Simulation summary

## InTe (I4/mcm)
LAK results
average volume per atom: 37.4 Å3/atom
measured: InTe (Fm-3m): volume 29.22 Å³/atom (diffraction)